Calculated properties

[r²SCAN+rVV10] Sb₃O₄F in No. 9: m*_h,∥c = 2.9 m0, effective mass of holes in the b direction = 5.4 m0
[r²SCAN] InNb₄Hf in No. 65: compression modulus = 137 GPa
[r²SCAN] PtLa₂Ge₆ in No. 12: Ge 4s PDOS per atom integrated over occupied states = 1.4, mean energy of the filled germanium 4s states measured from the Fermi level = -8.65 eV, Ge 4p PDOS per atom integrated over occupied states = 2.7, mean energy of the filled germanium 4p states measured from the Fermi level = -3.20 eV
[r²SCAN] AgLa₂O₂ in No. 139: σ_abs/V for a small spherical nanoparticle in water at λ = 400–700 nm = 15 μm²/μm³, σ_abs/V for a small spherical nanoparticle in water at λ = 700–1350 nm = 18 μm²/μm³
[r²SCAN] Ta3Sb in Pm-3n: cell volume per atom = 18.3 Å^3/atom [measured: volume 18.24 Å³/atom (diffraction)]
[r²SCAN] Cd₃PdY₃Ge₂ in No. 189: reflectivity at 450 nm = 52 %, reflectivity at 550 nm = 44 %, reflectivity at 633 nm = 49 %, reflectivity at 650 nm = 49 %
[r²SCAN+SOC] Sr2CuAgP2 in P-6m2: hole-band spin splitting = 0.00 meV, conduction-band spin splitting Δ_c = 7 meV
[r²SCAN+rVV10] NpPb₃Li₂Se₆ in No. 12: hole effective mass at 7° from the c axis = 0.42 m0, hole effective mass m_h* at 7° from the (100) normal = 0.66 m0, effective mass of holes in the b direction = 1.2 m0
[r²SCAN] CuRh₉Mo₂ in No. 123: σ_abs/V for a small spherical nanoparticle in water at λ = 400–700 nm = 6.2 μm²/μm³, σ_abs/V for a small spherical nanoparticle in water at λ = 700–1350 nm = 1.9 μm²/μm³
[r²SCAN+rVV10] PmLaO₂Br₂ in No. 99: hole eff. mass (ab plane) = 1.6 m0, m*_h,∥c = 1.3 m0
[r²SCAN] W2Mn3Fe in P63/mmc: formation energy = 0.12 eV per atom
[GW (G0W0@r²SCAN)] ordered Mg₀.₇₅Cd₀.₂₅Te in No. 215: calculated energy gap = 3.39 eV [measured: Mg0.75Cd0.25Te (alloy, F-43m): band gap 2.8 eV (film)]